First-principles data

According to LAK, Li2MnN2 (P-3m1) (+1.5% uniaxial strain along [1-100]) has a magnetic moment per atom of 0.60 μB/atom.

According to DFT (PBE), NiAgPt2 (P4/mmm) (using the NiAgCu2 cell parameters) has a magnetic moment per atom of 0.18 μB/atom.

According to DFT (PBE), VO (R-3m) (+1% uniaxial strain along [0001]) has a magnetic moment per atom of 0.00 μB/atom.

At the PBE+U level, FeCo3P4O16 (Pm) shows a magnetic moment per atom of 0.04 μB/atom.

At the r2SCAN meta-GGA level, VNb2TaO8 (Cmm2) shows a magnetic moment per atom of 0.33 μB/atom.

According to PBE+U, RbKCo2F8 (Pmmn) has a magnetic moment per atom of 0.00 μB/atom.

At the PBE+U level, Gd2Fe17B2 (C2/m) shows a magnetic moment per atom of 1.05 μB/atom.

According to DFT (PBE), LaFeO2S (P4/mmm) has a magnetic moment per atom of 0.65 μB/atom.

At the DFT-LDA level, Ni3Fe5 (Cmm2) (at p = 12 GPa) shows a magnetic moment per atom of 1.43 μB/atom. As measured, Fe0.625Ni0.375 (alloy) at ambient pressure has a saturation moment per atom of 1.914 μB (2 K, mean moment, mainly fcc).

At the DFT (PBEsol) level, RhCo3Pt (R3m) (-0.8% biaxial strain in the (0001) plane) shows a magnetic moment per atom of 1.15 μB/atom.

At the DFT (PBEsol) level, Zr2VN3 (Immm) shows a magnetic moment per atom of 0.20 μB/atom.

According to r2SCAN+rVV10, CdI2-type FeCl2 (C2/m starting geometry) has a magnetic moment per atom of 1.33 μB/atom. In experiments on FeCl2 (R-3m), the saturation moment per atom is 1.467 μB (single crystal, in a saturating field, 4.2 K, saturation magnetisation above the metamagnetic transition).

At the HSE06 hybrid DFT level, GdO (R3m) shows a magnetic moment per atom of 0.00 μB/atom.

According to DFT (PBE), PbCrO3 (Pm-3m) (using the PbVO3 cell parameters) has a magnetic moment per atom of 0.40 μB/atom.

According to PBE+U, Li2SnV3O8 (Cc) has a magnetic moment per atom of 0.36 μB/atom.

According to DFT (PBEsol), TiNbCu3 (I4mm) (+1.5% (001) biaxial strain, out-of-plane dimension fixed) has a magnetic moment per atom of 0.04 μB/atom.